Simulation summary

| formula | space group | system | theory | remark | result | experiment |
|---|---|---|---|---|---|---|
| intermetallic MgLaSn | I4/mmm, tetragonal | - | SOGGA | - | theoretical bandgap 0.00 eV | - |
| CdZnSeTe | P1 | neutral Zn vacancy (site 2 of 4), 32-atom cell | HSE06 | - | theoretical maximum bandgap in the neighbourhood of the Fermi energy 1.588 eV; theoretical E_LUMO − E_HOMO 0.000 eV | - |
| Y2HfP3 (yttrium hafnium phosphide) | P-3m1, trigonal | - | r2SCAN | - | density of states within about 0.4 eV of the Fermi energy 0.239 states/eV per atom | - |
| Sr2CdO3 (strontium cadmium oxide) | P-3m1, trigonal | (10-10) surface plane, 15.4 Å thin film | PBEsol | doubtful: the cells may differ in a second way, such as a distortion that only some of them made, so their differences needn't come from the stated change | ionization potential (IP) 3.64 eV | - |
| In2Ga3P2Sb3 | Cm, monoclinic | neutral Ga antisite on the In site (Ga_In) (next to 2 P and 2 Sb), 30 atoms per supercell, pure elements as reference | HSE06 | doubtful: it includes the strain energy of another functional's geometry | defect formation energy -0.04 eV | - |
| Hf4CN3 | P-3m1 | (10-10) surface, 8.2 Å film | HSE06 | - | workfunction 3.46 eV | - |
| (11-20) TlCdAsBr6 surface | P312, trigonal | 13.9 Å thin film | HISS+SOC | - | ionization potential (IP) 7.62 eV | - |
| V5Al3 | C2/m | Nb substituting for V (next to 4 Al and 8 V), 1 in 20 | PBEsol | - | substitution energy 0.11 eV | - |
| cubic Laves phase ThOs2 | - | neutral Th vacancy (V_Th), 24-atom supercell, Os-rich conditions | PBEsol | - | defect formation energy 2.90 eV | - |
| ZrTi4NbN6 | P2/m | neutral Nb-on-Ti antisite (site 1 of 2), 24-atom cell | MS1 | - | density of states within about 0.4 eV of the Fermi energy 0.418 states/eV per atom | - |
| RbTaP2O8 | C2/m, monoclinic | - | HSE06 | - | theoretical maximum bandgap in the neighbourhood of the Fermi energy 5.084 eV; theoretical E_LUMO − E_HOMO 5.084 eV | - |
| MgCd2HgTe4 (magnesium cadmium mercury telluride) | I-42m, tetragonal | Ga substituting for Hg (Ga_Hg), 1/4 substitution | PBEsol | doubtful | total magnetic moment per cell 0.500 μ_B; highest spin magnetic moment among all atomic sites 0.103 μ_B | - |
| Mg3CdCu6Ga2 | P3m1 | - | HSE06 | - | density of states within about 0.4 eV of the Fermi energy 0.186 states/eV per atom | - |
| TlCNS | Pbcm, orthorhombic | - | PET-MAD-S 1.6 (machine-learned potential) | - | E_form -0.06 eV/atom | formation enthalpy = 6.8 kcal/mol (single crystal, 298 K) |
| Hf4ZnAlN2 (hafnium zinc aluminum nitride) | P-6m2, hexagonal | (11-20) surface plane, 8.0 Å thin film | MS0 | doubtful: it includes the strain energy of another functional's geometry | E_surf 2.05 J m⁻² | - |
| Bi3Se4 (bismuth selenide) | R-3m, rhombohedral | Zr substituting for Bi (Zr_Bi) (site 2 of 2), 1/12 substitution | SevenNet-l3i5 (machine-learned potential) | doubtful: it includes the strain energy of another functional's geometry | substitution energy -1.55 eV | - |
| MgCdZnTe3 (magnesium cadmium zinc telluride) | Imm2, orthorhombic | - | HSE06 | - | average volume per atom 32.6 Å³/atom | - |
| (100) intermetallic Ni7Cu3 surface | C2/m, monoclinic | 12.3 Å thin film | HSEsol | doubtful: it includes the strain energy of another functional's geometry | E_surf 1.34 J m⁻² | - |
| Ga4AlSb5 (gallium aluminum antimonide) | I-4m2, tetragonal | - | HSE06 | - | theoretical smallest valence-to-conduction band gap at the same k-point 0.943 eV | Al0.2Ga0.8Sb (alloy, F-43m): band gap = 0.94 eV (300 K, cast ingot, p-type 8.6e17 to 2.8e18 cm-3, optical) |
| intermetallic FeIrMnAl | F-43m, cubic | - | r2SCAN | - | theoretical bandgap 0.00 eV | - |
| TlGaF6 (thallium gallium fluoride) | R-3, rhombohedral | neutral F vacancy (V_F), periodic cell with 32 atoms | HSE06 | - | theoretical E_LUMO − E_HOMO 1.149 eV; total magnetic moment per cell 1 μ_B; highest spin magnetic moment among all atomic sites 0.485 μ_B | - |
| digallium pentatelluride | I4/m, tetragonal | Cr substituting for Te (Cr_Te) (4-fold site), 1/20 substitution | r2SCAN | - | total magnetic moment per cell 4.001 μ_B; highest spin magnetic moment among all atomic sites 3.917 μ_B | - |
| β-CuCNS | P6_3mc, hexagonal | vanadium substituting for Cu, 1/8 substitution | PBEsol | - | theoretical maximum bandgap in the neighbourhood of the Fermi energy 0.510 eV; theoretical E_LUMO − E_HOMO 0.000 eV | undoped CuCNS (P63mc): band gap = 3.6 eV |
| Bi2SbGaTe6 | Pm, monoclinic | sheet, 2-layer slab | MS-B86bl | - | ionization potential (IP) 4.87 eV | - |